Simulation summary

Task: estimate the HSE result for Ra2Mg2SbPH2 [Pm].
Answer: volume 24.9 Å³/atom

Task: estimate the MACE-MPA-0 (machine-learned potential) result for Ni2InSn2 [Pmmn].
Answer: volume 18.7 Å³/atom

Q: What does GGA-PBEsol give for Ti6CuNi [P4/mmm]?
A: The volume is 15.0 Å³/atom.

Task: estimate the MACE-MPA-0 (machine-learned potential) result for CaRhSi [P4/nmm].
Answer: volume 19.9 Å³/atom

Task: estimate the HSE result for HfZr2ZnO [Cmc2_1].
Answer: volume 16.7 Å³/atom

Q: What does HSE give for Mg2Zn6SeSTe6 [Cm]?
A: The volume is 27.9 Å³/atom.

Q: What does rigid-ion Morse (force field) give for CaZrO3 [I4/mcm]?
A: The volume is 13.4 Å³/atom.
In experiments on CaZrO3 (Pm-3m), the volume is 12.99 Å³/atom (diffraction).

Task: estimate the SevenNet-l3i5 (machine-learned potential) result for CuIn2Se3Cl [Cm].
Answer: volume 28.8 Å³/atom

Task: estimate the GGA-PBEsol result for CaNi2Cu4 [I4/mmm].
Answer: volume 13.1 Å³/atom

Q: What does r²SCAN give for SnAg [P6_3/mmc]?
A: The volume is 23.1 Å³/atom.

Task: estimate the r²SCAN result for Zn2CdInGa2 [P4mm].
Answer: volume 19.1 Å³/atom

Q: What does GGA-PBEsol give for NaAgGaAlO4 [I-4]?
A: The volume is 12.8 Å³/atom.

Q: What does EAM (force field) give for Pd2AuCu3 [P4/mmm]?
A: The volume is 13.9 Å³/atom.

Task: estimate the HISS result for BaIrAl4 [Pmma].
Answer: volume 21.2 Å³/atom

Task: estimate the HSEsol result for SrMg6Zn4 [P-6m2].
Answer: volume 21.2 Å³/atom

Q: What does r²SCAN give for La3Mn2N5 [Immm] (remark: not the ground state; doubtful)?
A: The volume is 14.5 Å³/atom.

Q: What does r²SCAN give for Sn2GeTe2Se2 [C2/m]?
A: The volume is 28.3 Å³/atom.

Task: estimate the PET-OMat-S (machine-learned potential) result for VCr2Mn [I4/mmm].
Answer: volume 11.7 Å³/atom

Task: estimate the r²SCAN result for Y4Sb3Bi [Pm-3m].
Answer: volume 30.3 Å³/atom

Task: estimate the GGA-PBEsol result for Y2Mn3NiSi4 [P-4m2].
Answer: volume 14.9 Å³/atom

Task: estimate the PET-OMat-S (machine-learned potential) result for Sc4ZrRh5 [P4/mmm].
Answer: volume 17.1 Å³/atom

Task: estimate the PET-OMat-S (machine-learned potential) result for Pd4Cu [I4/mmm].
Answer: volume 14.6 Å³/atom

Task: estimate the PET-OMAD-S (machine-learned potential) result for PdAu12In6 [R-3].
Answer: volume 18.7 Å³/atom

Q: What does r²SCAN+rVV10 give for CaMnF6 [C2/m] (remark: doubtful: it relaxed to a cell whose proportions differ from the given one's by over 8%)?
A: The volume is 14.4 Å³/atom.

Q: What does HSE give for Rb4BeP2 [R-3m]?
A: The volume is 36.3 Å³/atom.

Task: estimate the MACE-MPA-0 (machine-learned potential) result for Ba4Pt4In2SnPbGe8 [I4mm].
Answer: volume 24.3 Å³/atom

Q: What does CAM-B3LYP give for SrMgZnF6 [P312]?
A: The volume is 14.0 Å³/atom.

Q: What does GGA-PBEsol give for Y3Sc2AlIn2N8 [P2/m]?
A: The volume is 12.4 Å³/atom.

Task: estimate the GGA-PBEsol result for Ba2RhAuN [P4/mmm].
Answer: volume 24.0 Å³/atom

Task: estimate the GFN1-xTB (tight binding) result for InGa2AlP2As2 [Fmm2].
Answer: volume 23.1 Å³/atom

Q: What does GGA-PBEsol give for V4Mo5 [C2/m]?
A: The volume is 14.2 Å³/atom.

Task: estimate the GGA-PBEsol result for Bi4P4TeS3 [Pm].
Answer: volume 23.1 Å³/atom